Task: estimate the DFT (LDA) result for a (100) slab of tetragonal zirconium oxysulfide (No. 129) (14.4 Å thick).
Answer: theoretical smallest direct gap 1.261 eV

Task: estimate the DFT-PBEsol result for a (112̄0) slab of hexagonal lithium borocarbide (LiBC) (No. 194) (5.5 Å thick).
Answer: theoretical smallest direct gap 0.756 eV

Q: What does DFT-r2SCAN give for the (111) surface of CaF2 (Fm-3m) (9.4 Å film)?
A: The theoretical smallest direct gap is 7.773 eV.
In the lab, bulk CaF2 (Fm-3m) shows a smallest direct gap of 12.1 eV (far-UV reflectance).

Task: estimate the PBE0@PBE result for a sheet of MgZnCl4 (C2/m) (1 layer).
Answer: theoretical smallest direct gap 6.966 eV

Q: What does PBE0@PBE give for a (110) slab of tetragonal Rb₄HCl₃ (No. 123) (16.2 Å thick)?
A: The theoretical smallest direct gap is 4.710 eV.

Q: What does HSE06@PBE give for a (010) slab of monoclinic Cd₃MgS₂Se₂ (No. 8) (4.2 Å thick)?
A: The theoretical smallest direct gap is 3.186 eV.

Q: What does AM05 give for a (112̄0) slab of rhombohedral ordered In₀.₆Al₀.₄P (No. 160) (8.2 Å thick)?
A: The theoretical smallest direct gap is 1.685 eV.
In the lab, In0.6Al0.4P (alloy, P63mc) shows a band gap of 2.23 eV (nanostructure, 300 K, photoluminescence).

Task: estimate the DFT-PBE result for a (100) slab of orthorhombic ordered Si₀.₅Ge₀.₅ (No. 62) (hydrogen-terminated film, 19.6 Å thick).
Answer: theoretical smallest direct gap 0.393 eV

Task: estimate the DFT-PBE result for a (110) slab of zinc-blende magnesium oxide (6.5 Å thick).
Answer: theoretical smallest direct gap 3.058 eV
In the lab, bulk MgO (rock salt, Fm-3m) shows a band gap of 7.7 eV.

Q: What does DFT-PBEsol give for a (112̄0) slab of trigonal In₂GaAs₃ (indium gallium arsenide) (No. 156) (8.4 Å thick)?
A: The theoretical smallest direct gap is 0.958 eV.

Task: estimate the PBE0@PBE result for a (100) slab of orthorhombic ordered Hf₀.₅Zr₀.₅O₂ (No. 59) (7.1 Å thick).
Answer: theoretical smallest direct gap 6.221 eV

Q: What does DFT-PBE give for a (112̄0) slab of trigonal Sn₃Se₂Te (No. 164) (4.4 Å thick)?
A: The theoretical smallest direct gap is 1.314 eV.